B35 FeGe
functional: DFT-LDA
magnetic moment per atom: 0.6 Bohr magnetons per atom
experiment: FeGe (cubic B20, P213): saturation moment per atom 0.5 μB

tetragonal Mn-Co-Al compound MnCo3Al2 in P4/mmm
functional: DFT (PBEsol)
magnetic moment per atom: 0.7 Bohr magnetons per atom

tetragonal Cr-Pd compound CrPd3 in I4/mmm
functional: TM
magnetic moment per atom: 0.8 Bohr magnetons per atom

tetragonal magnesium vanadium oxide (MgV2O4) in I4_1/amd, at 10 GPa
functional: N12
magnetic moment per atom: 0.0 Bohr magnetons per atom

RbAmO2F2 in R-3m
functional: r2SCAN meta-GGA
magnetic moment per atom: 0.7 Bohr magnetons per atom

Fe2CoGe in F-43m, +2% biaxial strain in the (110) plane, other dimensions held
functional: DFT (PBEsol)
magnetic moment per atom: 1.3 Bohr magnetons per atom
experiment: unstrained Fe2CoGe (F-43m): saturation moment per atom 1.25 μB (polycrystal, 5 K, SQUID magnetometry at 5 T)

rhombohedral aluminum nickel sulfide (Al3NiS6) in R-3, on the lattice of V3NiS6
functional: HSE06 hybrid DFT
magnetic moment per atom: 0.1 Bohr magnetons per atom

tetragonal Mn-Cd compound MnCd2 in P4/mmm
functional: TM
remark: not the ground state
magnetic moment per atom: 1.2 Bohr magnetons per atom

tetragonal Re-Fe-Pt-Ni compound Re4Fe2PtNi3 in P4mm
functional: r2SCAN meta-GGA
magnetic moment per atom: 0.5 Bohr magnetons per atom

monoclinic Fe2P2O7 in P2_1/c
functional: DFT (PBEsol)
magnetic moment per atom: 0.7 Bohr magnetons per atom

tetragonal calcium manganese oxide (CaMnO2) in P4/mmm, spins up-up-down-down
functional: WC
magnetic moment per atom: 0.0 Bohr magnetons per atom

VZn5Ag2 in I4/mmm
functional: HSEsol
magnetic moment per atom: 0.2 Bohr magnetons per atom